Computed values

PET-MAD-S 1.6 (machine-learned potential) gives ordered Al0.5Ga0.5N in R3m (1 + 1 superlattice) a shear modulus (VRH average) of 121.6 GPa, a Hill Young's modulus E_H of 302.3 GPa, a VRH Poisson's ratio of 0.243, a hardness (Vickers, empirical estimate) of 18.36 GPa, a polycrystalline longitudinal sound velocity of 8.687 km/s and a polycrystalline transverse sound velocity of 5.062 km/s.
In the lab, RbNbO3 (Amm2) shows a = 3.994, b = 5.822, c = 5.865 Å (orthorhombic perovskite, single crystal, 293 K, single-crystal XRD, on the paper's own axes). HSE06 predicts that perovskite-type rubidium niobate in Amm2 has a theoretical density of 5.429 g/cm3, an average nearest-neighbor distance of 2.058 angstrom, a lattice constant a of 3.949 angstrom, a cell length b of 5.895 angstrom, a c of 5.949 angstrom and a mean interatomic distance between rubidium and its 12 nearest neighbouring atoms of 2.910 angstrom.
r2SCAN predicts that CdHgSSe in R-3m (4 + 4 superlattice) has a mean atomic volume of 22.0 Å^3/atom.
As measured, TaC (Fm-3m) has a volume of 11.04 Å³/atom (diffraction). rMS-RPBEl gives rock-salt tantalum carbide a mean atomic volume of 11.1 Å^3/atom.
PBEsol predicts that TaTiW2 in P4/mmm (1 + 1 superlattice) has a computed bandgap energy of 0.00 eV.
In the lab, PtMg3 (P63cm) shows a formation enthalpy of -0.5586 eV/atom (powder, 298 K, solution calorimetry). HSE06 predicts that PtMg3 in Pm-3m has an E_form of -0.52 eV/atom.
r2SCAN predicts that Ba2O6TiZr in P4mm (2 + 2 superlattice) has a m_e* of 0.73 m₀.
r2SCAN gives MnRuP4 in P2/m a theoretical density of 5.541 g/cm3, an average nearest-neighbor distance of 2.273 angstrom, a lattice constant a of 5.072 angstrom, a cell length b of 2.828 angstrom, a c of 5.848 angstrom and an angle between the a and c axes of the conventional cell of 90.46 deg.
r2SCAN gives MoWCoNi in P4/nmm (1 + 1 superlattice) a density of states N(E) averaged over approximately E_F ± 0.4 eV of 0.663 states/eV per atom, a spin polarization P close to the Fermi level of 25.10 % and a maximum local spin moment of 1.292 μ_B.
PBEsol gives Ba2O6PbSn in P4/mmm (1 + 1 superlattice) an E_form of -2.02 eV/atom.
rigid-ion Morse (force field) predicts that ordered Mg0.5Zn0.5O in P4/mmm (3 + 3 superlattice) has a bulk modulus B of 178 GPa.
HSE06 predicts that Cr3Mo3Ge2 in R32 (1 + 1 superlattice) has an E_form of 0.30 eV/atom.
rev-vdW-DF2 predicts that AgO2P in Pm has an E_form of -1.16 eV/atom.
PBEsol gives BaCaIr4Sr2 in Pm (2 + 2 superlattice) an E_form of -0.17 eV/atom.
SCAN gives MgMnMo2O8 in P-1 (2 + 2 superlattice) (remark: not the ground state) a maximum local spin moment of 4.365 μ_B.
HSE06 predicts that B2MoO8W in P-4 (1 + 1 superlattice) (remark: doubtful) has a computed bandgap energy of 0.34 eV.
SevenNet-0 (machine-learned potential) gives FeHf4Ir2Mn in P4/nmm (2 + 2 superlattice) an E_form of -0.68 eV/atom.
PET-OMat-S (machine-learned potential) predicts that CNNbSc in P-6m2 (2 + 2 superlattice) has a Debye temperature derived from elastic moduli of 724.9 K.
MACE-MPA-0 (machine-learned potential) predicts that MoPd2Pt2W in Pmm2 (1 + 1 superlattice) has a bulk modulus B of 270 GPa.
In experiments on VC (Fm-3m), the volume is 9.14 Å³/atom (diffraction). PBEsol predicts that vanadium carbide in P6_3/mmc has a mean atomic volume of 9.1 Å^3/atom.
HSE06 gives In4PbSnSr2Zn2 in P4mm (2 + 2 superlattice) (remark: doubtful: it includes the strain energy of another functional's geometry) an E_form of -0.33 eV/atom.
Stillinger-Weber (force field) predicts that Cd5Se2Te4Zn in P3m1 has a bulk modulus B of 48 GPa.
r2SCAN+D3(BJ) gives AlGa2InS2Se2 in P3m1 (1 + 1 superlattice) a mean atomic volume of 24.2 Å^3/atom.
vdW-DF-cx predicts that CoIn2 in P4/mmm has an E_form of 0.06 eV/atom.